Computed values

Q: What does PET-MAD-S 1.6 (machine-learned potential) give for YCsTe2 (No. 194)?
A: The formation energy is -1.70 eV per atom.

Q: What does WC give for Zn2AgMgSe4 (No. 121)?
A: The formation energy is -0.56 eV per atom.

Q: What does optB86b-vdW give for Zn2V2C (No. 166)?
A: The formation energy is -0.29 eV per atom.

Task: estimate the PBEsol result for InSr2NaI6 (No. 146).
Answer: formation energy -1.51 eV per atom

Task: estimate the RPA@r2SCAN result for AlNiPdTi (No. 216).
Answer: formation energy -0.65 eV per atom

Q: What does PET-OMat-S (machine-learned potential) give for SrNiGe3 (I4mm)?
A: The formation energy is -0.46 eV per atom.

Q: What does LDA give for WPtBaO6 (No. 149)?
A: The formation energy is -2.14 eV per atom.

Q: What does HSE06 give for GaIn3NAs3 (No. 38)?
A: The formation energy is -0.02 eV per atom.

Q: What does HSE06 give for PtMo2Nb (No. 123) (remark: doubtful: it includes the strain energy of another functional's geometry)?
A: The formation energy is -0.15 eV per atom.

Q: What does vdW-DF2 give for Pb3Zn3Te5Se (Cm)?
A: The formation energy is -0.37 eV per atom.

Task: estimate the AM05 result for Ba3S2Se (P-3m1) (remark: doubtful: it includes the strain energy of another functional's geometry).
Answer: formation energy -2.23 eV per atom

Q: What does r2SCAN+D3(BJ)-ATM give for Rh2IrYC (No. 123)?
A: The formation energy is -0.51 eV per atom.

Q: What does r2SCAN+SOC give for NaLiTe (Pnma)?
A: The formation energy is -1.17 eV per atom.

Q: What does PBEsol give for Rb2AuBr3Cl (Amm2)?
A: The formation energy is -1.22 eV per atom.

Q: What does PBEsol give for MgHg3S2Te2 (Pm)?
A: The formation energy is -0.34 eV per atom.

Q: What does BEEF-vdW give for AgPdSc (No. 63)?
A: The formation energy is -0.57 eV per atom.

Q: What does PET-OMAD-S (machine-learned potential) give for GaAl3La2Ca2Si4 (No. 8)?
A: The formation energy is -0.51 eV per atom.

Q: What does PET-OMat-S (machine-learned potential) give for MgPb2S2Se (Immm)?
A: The formation energy is -0.76 eV per atom.

Q: What does r2SCAN give for BiFe2SbO8 (No. 71) (remark: not the ground state)?
A: The formation energy is -1.37 eV per atom.

Task: estimate the r2SCAN+D3(BJ)-ATM result for WAg2Cu (Pmmm).
Answer: formation energy 0.65 eV per atom

Q: What does HSE06 give for InAlGa2Se6 (Cm)?
A: The formation energy is -0.68 eV per atom.

Q: What does AM05 give for AuMgCsTe2 (No. 67)?
A: The formation energy is -0.72 eV per atom.

Task: estimate the PBEsol result for Ca4Zn4S5Se3 (P3m1).
Answer: formation energy -1.20 eV per atom

Task: estimate the TPSS result for Al2NiFe (No. 123) (remark: doubtful: it includes the strain energy of another functional's geometry).
Answer: formation energy -0.53 eV per atom
When AlFe0.5Ni0.5 (alloy, Pm-3m) is measured, the formation enthalpy is -89 kJ/mol (high-temperature direct synthesis calorimetry).